First-principles data

VCu (P4/mmm) by LDA → V/N 12 Å^3/atom
tetragonal PtPd<sub>3</sub>Ni<sub>4</sub> (#139) by PBEsol → bulk modulus B<sub>0</sub> 221 GPa
trigonal Ti<sub>6</sub>O (#163), +1.2% (10-10) biaxial strain by r²SCAN → lattice parameter c 9.576 angstrom, D<sub>calc</sub> 4.662 g/cm³, ⟨d<sub>NN</sub>⟩ 2.097 angstrom, d<sub>min</sub>(Ti–first shell) 2.092 angstrom, longest Ti bond length in the first coordination shell 2.105 angstrom, relative change in the (10-10) interplanar spacing -1.419 % [observed: unstrained Ti6O (P-31c): a = 5.14, c = 9.48 Å (diffraction)]
Cu2HgS5Sc2 (Cm) by HSE06 → calculated minimum vertical band gap 2.095 eV